Simulation summary

N12 run on hexagonal WSi2 (P6222), -0.8% uniaxial strain along [11-20] (remark: without LO-TO splitting) finished: top zone-centre optical mode = 425 1/cm [measured: WSi2 (I4/mmm): highest zone-centre phonon 450 cm⁻¹ (film, Raman scattering)]
PET-OMAD-S (machine-learned potential) run on Sc2PBi (P63/mmc), +1.5% biaxial strain in the (11-20) plane, other dimensions held (remark: without LO-TO splitting) finished: top zone-centre optical mode = 322 1/cm